Simulation summary

r2SCAN meta-GGA gives Sc3NiAl5 in Imma a volume of 17.0 Å³/atom.
r²SCAN+U+rVV10 gives monoclinic KFeCl4 in Pm, #6 a volume of 29.0 Å³/atom. Experiment gives KFeCl4 (P21) a volume of 29.37 Å³/atom (293 K, diffraction).
r2SCAN meta-GGA predicts that rhombohedral CaMgSn3S8 in R3m, #160 has a volume of 24.2 Å³/atom.
r²SCAN+U predicts that hexagonal WI3 in P6_3/mcm, #193 has a volume of 41.0 Å³/atom.